Simulation summary

| formula | symmetry | case | experiment | method | remark | result |
|---|---|---|---|---|---|---|
| NbZr3C4 | Pmmm | - | - | HISS | - | average DOS within approximately ±0.2 eV of the Fermi level 0.163 states/eV per atom |
| V$_{2}$B | I4/mcm | - | - | DFT (PBEsol) | - | mean atomic volume 10.2 Å^3/atom |
| ZnHfO3 | Amm2 | - | - | PBE0+SOC | - | theoretical lowest direct band-gap energy E$_{dir}$ 5.191 eV |
| Mo2RuNi | I4/mmm | - | - | HSE06 hybrid DFT | - | average DOS within approximately ±0.2 eV of the Fermi level 0.408 states/eV per atom; average Fermi velocity 8.231 10⁵ m/s |
| B19 PdTi | - | +2.4% biaxial strain in the (100) plane | - | r2SCAN meta-GGA | - | longest Pd–X distance (X = first-shell neighbor) 2.964 Å; out-of-plane strain ε$_{⊥}$ for the (100) orientation -2.278 % |
| SnAgCuSrSSe$_{3}$ | P1 | - | - | M08-SO | - | theoretical lowest direct band-gap energy E$_{dir}$ 3.848 eV |
| full-Heusler SnNi$_{2}$Ti | - | - | volume = 14.11 Å³/atom (diffraction) | DFT-LDA | - | mean atomic volume 13.3 Å^3/atom |
| TlWOIBr$_{3}$ | Cm | - | - | HSE06 hybrid DFT | - | average DOS within approximately ±0.4 eV of the Fermi level 0.370 states/eV per atom |
| cubic hafnium(IV) nitride | - | +3% uniaxial strain along [110], other dimensions held | - | DFT (PBEsol) | - | lowest optical phonon frequency at Γ (imaginary shown as negative) 87.65 cm^-1 |
| Ni$_{3}$Y$_{2}$P$_{4}$ | P$\bar{4}$m2 | - | - | DFT (PBEsol) | - | C33 247.8 GPa; C44 109.8 GPa; Voigt-Reuss-Hill Poisson ratio ν$_{VRH}$ 0.243; polycrystalline longitudinal elastic wave velocity v$_{l}$ 6.738 km s⁻¹; S-wave velocity of the polycrystalline material 3.925 km s⁻¹; Θ$_{D}$ (elastic) 528.4 K |
| ZrHfO | P3m1 | +3.6% shear strain between [0001] and [1-100] | - | MACE-MPA-0 (machine-learned potential) | - | strain energy 4.762 meV per atom; shear stress component 2.631 GPa |
| LuY$_{3}$B$_{4}$ | Cm | +1.6% biaxial strain in the (001) plane, other dimensions held | - | r2SCAN meta-GGA | without LO-TO splitting | highest-frequency Γ mode without LO–TO splitting 881 cm^-1 |
| In$_{2}$AlMg | I$\bar{4}$m2 | +1.5% biaxial strain in the (001) plane | - | TM | doubtful | strain energy 1.925 meV per atom |
| PdCoMn$_{4}$Ta$_{6}$ | I4/mmm | - | - | BLYP | - | average DOS within approximately ±0.4 eV of the Fermi level 0.772 states/eV per atom; spin polarisation near the Fermi level 3.35 %; maximum site-projected spin moment 1.194 μ_B |
| barium triselenide | P$\bar{4}$2$_{1}$m | at 1.5 GPa | BaSe3 (BaS3 type, P-421m) at ambient pressure: density = 5.52 g/cm³ (X-ray powder diffraction); BaSe3 (P-421m) at ambient pressure: a = 7.28, c = 4.25 Å (diffraction) | r2SCAN meta-GGA | - | lattice parameter along the a axis 7.268 Å; lattice constant c 4.210 Å; density 5.588 g cm⁻³; average nearest-neighbour interatomic distance 2.617 Å; minimum first-shell distance around Ba 3.337 Å; longest Ba–X distance (X = first-shell neighbor) 4.210 Å |
| CrVB$_{2}$ | Amm2 | at 10 GPa | - | HSE06 hybrid DFT | - | theoretical energy gap 0.00 eV |
| AlCuAg | P$\bar{3}$m1 | - | - | HSE06 hybrid DFT | - | theoretical energy gap 0.00 eV |
| ordered Mg$_{0.25}$Cd$_{0.75}$S$_{0.75}$Se$_{0.25}$ | P3m1 | at 1 GPa | - | SG4 | doubtful | static ε$_{r}$ 8.8 |
| PtRh$_{2}$Co | I$\bar{4}$m2 | - | - | DFT-LDA | - | average DOS within approximately ±0.2 eV of the Fermi level 1.416 states/eV per atom; average Fermi velocity 3.263 10⁵ m/s; spin polarisation near the Fermi level -5.15 %; maximum site-projected spin moment 1.489 μ_B |
| MoVGe$_{4}$ | C2/m | - | - | optB88-vdW | - | average DOS within approximately ±0.2 eV of the Fermi level 0.414 states/eV per atom |
| ordered Mg$_{0.5}$Cd$_{0.5}$S | R3m | - | - | DFT (PBEsol) | without LO-TO splitting | highest-frequency Γ mode without LO–TO splitting 335 cm^-1 |
| Cd$_{2}$MgSTe$_{2}$ | I$\bar{4}$m2 | - | - | DFT-LDA | - | C13 43.43 GPa; C33 60.45 GPa; C44 18.71 GPa; Voigt-Reuss-Hill Poisson ratio ν$_{VRH}$ 0.367; polycrystalline longitudinal elastic wave velocity v$_{l}$ 3.688 km s⁻¹; S-wave velocity of the polycrystalline material 1.691 km s⁻¹ |
| Hg3MgSeTe3 | Pmm2 | - | - | PET-MAD-S 1.6+D3(BJ) (machine-learned potential) | - | lowest optical phonon frequency at Γ (imaginary shown as negative) 19.57 cm^-1 |
| Zn$_{3}$Mg$_{3}$S$_{5}$Se | P3m1 | - | - | r2SCAN meta-GGA | - | mean atomic volume 21.6 Å^3/atom |